Computed values

1. AlN(10-10), film 16.2 angstroms in thickness: SCAN (remark: doubtful: it includes the strain energy of another functional's geometry) surface formation energy 2.4 J/m2
2. PtCoAl (No. 107): GGA-PBEsol heat of formation -0.4 eV/atom
3. GaAl₅PAs₅ (No. 156): GGA-PBE density of states within about 0.4 eV of the Fermi energy 0.304 states/eV per atom
4. ordered Cs₀.₅Rb₀.₅GaS₂(1 0 0) (No. 5), film 10.6 angstroms in thickness: GGA-PBE mean distance to the closest neighbouring atom 2.576 Å, geometric slab thickness excluding atomic radii 9.427 Å, minimum interatomic distance 2.298 Å
5. ordered Ga₀.₈Al₀.₂P₀.₄As₀.₆(1 0 0) (No. 119), film 3.9 angstroms in thickness: GGA-PBEsol electron affinity 3.8 eV
6. MnP-type NiGe(0 0 1), film 11.5 angstroms in thickness: DFT-LDA vacuum work function 4.7 eV
7. spinel MgRh₂O₄ (No. 227), Mg-site Au, substitution level 1/8: B3LYP (remark: doubtful: the step to a band edge, which was taken from another method's bands, may not hold here) calculated E_LUMO − E_HOMO 0.724 eV
8. In₄Al₂N₅P (No. 8): DFT-LDA density of states within about 0.4 eV of the Fermi energy 0.064 states/eV per atom
9. ordered TiCoSb₀.₂₅As₀.₇₅ (No. 215), Ti-site Sc (site 1 of 2), substitution level 1/8: GGA-PBE substitution energy 0.4 eV
10. ordered Hf₀.₆Zr₀.₄N (No. 71): PET-OMAD-S (machine-learned potential) Voigt–Reuss–Hill shear modulus 147.6 GPa, Hill-averaged Young's modulus 371.7 GPa, νH 0.259, longitudinal sound velocity vl (polycrystalline) 6.325 km/s, polycrystalline shear wave velocity 3.607 km/s, elastic-constant Debye temperature TD 528.3 K
11. PbO, sheet: LAK electron affinity 1.8 eV
12. MoW3O12 (Im-3m): GGA-PBE Voigt–Reuss–Hill shear modulus 123.4 GPa, Hill-averaged Young's modulus 313.3 GPa, highest zone-center phonon frequency of the computed cell 991.6 cm-1, νH 0.270, longitudinal sound velocity vl (polycrystalline) 7.925 km/s, polycrystalline shear wave velocity 4.449 km/s
13. CaIrO3 (Cmcm): r²SCAN unit-cell edge length a 3.171 Å, b-axis length 9.771 Å, cell parameter along the c axis 7.301 Å; vs lab value: a = 3.143, b = 9.882, c = 7.302 Å (diffraction, on the paper's own axes)
14. NiSi, (001) surface slab, ≈8 Å thick, Si → Ge substitution at the outermost Si sites: GGA-PBE mean distance to the closest neighbouring atom 2.296 Å, out-of-plane distance between the outermost atoms 7.636 Å, distance from a substituted site to the nearest host atom in the film 2.389 Å
15. Hf₂ZrC₂N (No. 156), at a (0001) biaxial strain of +2.4%: LAK density of states within about 0.4 eV of the Fermi energy 0.163 states/eV per atom
16. Ta₂CSe (No. 44): r²SCAN density of states within about 0.2 eV of the Fermi energy 0.158 states/eV per atom, average Fermi velocity 3.793 10⁵ m/s